First-principles data

Crystal	Space group	Method	Result	measured
BaNaAs	F4̄3m	r2SCAN+rVV10	computed Kane energy of the transition across the least direct gap 0.27 eV	-
ErPO₄	I4₁/amd	DFT (r2SCAN)	energy of formation -3.33 eV per atom	formation enthalpy = -1985 kJ/mol, or -3.429 eV/atom (powder, 298 K, oxide-melt drop solution calorimetry)
CaLi₂	Fd3̄m	anisotropic Eliashberg theory in PBEsol	superconducting temperature by anisotropic Eliashberg theory 0.0 K	-
Sb₃AsO₂S₄	P2₁	r2SCAN+D4, averaged at 300 K	mean hole mass 1.07 mₑ	-